Simulation summary

formula & symmetry & case & theory & remark & result & lab value \\
\hline
Ag1 Br2 Ga1 I2 & P1, triclinic & neutral Ga-on-Br antisite defect (Ga_Br) (site 1 of 2), 30-atom cell & LDA & - & calculated max. energy gap near E_F 1.853 eV; calculated occupied-unoccupied gap 1.853 eV & - \\
Co2 Ta1 V3 & Fmm2, orthorhombic & - & r2SCAN & - & ρ 9.498 g cm⁻³; average nearest-neighbor distance ⟨d_NN⟩ 2.439 Å; unit cell dimension a 4.780 Å; b lattice parameter 8.238 Å; lattice parameter c 8.020 Å; mean bond length at the Ta site for 15-fold coordination 2.830 Å & - \\
B31 nickel monosilicide & - & - & PET-OMat-S (machine-learned potential) & - & average volume per atom 12.1 Å3/atom & volume = 12.10 Å³/atom (diffraction) \\
Bi3SbSe2Te4 & Pm & - & rev-vdW-DF2 & - & formation energy -0.27 eV per atom & - \\
Al1 B4 Ga3 N8 & Cm, monoclinic & neutral N vacancy (V_N) (site 5 of 6), 32-atom cell & r2SCAN+rVV10 & - & avg. 1NN radial relaxation around the defect (+ outward, − inward) 0.471 Å; max. displacement of host atoms 0.846 Å & - \\
C1 S1 Sc1 Y1 & R3m, rhombohedral & (11-20) facet, 7.1 Å film & HSE06 & - & calculated electronic band gap 1.40 eV & - \\
Cd1 Cl6 Ir1 Rb1 & P312, trigonal & (11-20) facet, 6.5 Å film & TASK & - & calculated electronic band gap 1.61 eV & - \\
dipotassium hexabromoosmate & C2/m, monoclinic & (110) facet, 5.9 Å film & r2SCAN & - & ionization energy 5.47 eV & - \\
Cd3 Mg3 S2 Te4 & P1, triclinic & substitutional Bi on the Te site (Bi_Te) (site 3 of 4), 1 in 12 & HSE06 & doubtful: it includes the strain energy of another functional's geometry & ΔE_sub 2.56 eV & - \\
As1 Mn1 S3 Se1 & P-1, triclinic & - & rev-vdW-DF2 & - & magnetic moment 0.35 μB/atom & - \\
Mn1 Ni1 Rh5 Ta1 & Pmmm, orthorhombic & - & r2SCAN+rVV10 & doubtful: it includes the strain energy of another functional's geometry & formation energy -0.40 eV per atom & - \\
F6 Ni2 Sr1 & P-31m, trigonal & (11-20) facet, 10.4 Å film & HSE06 & - & calculated electronic band gap 5.48 eV & - \\
MgAgAs-type TiPtGe & - & substitutional Na on the Pt site (Na_Pt), 1 in 8 & HSE06 & doubtful: the k-mesh, or the interpolation on it, may be too coarse & calculated occupied-unoccupied gap 0.202 eV & - \\
beta-hafnium molybdate & C2/c, monoclinic & - & optB88-vdW & - & calculated max. energy gap near E_F 3.007 eV; calculated occupied-unoccupied gap 3.007 eV & - \\
Ir1 O4 Ta1 & C2/m, monoclinic & (100) facet, 17.8 Å film & sX-LDA & - & conduction band minimum below the vacuum level 5.62 eV & - \\
Fe1 Pt5 Zn4 & P4/mmm, tetragonal & (110) facet, 6.0 Å film & HSE06 & doubtful: it includes the strain energy of another functional's geometry & surface energy γ 1.70 J/m2 & - \\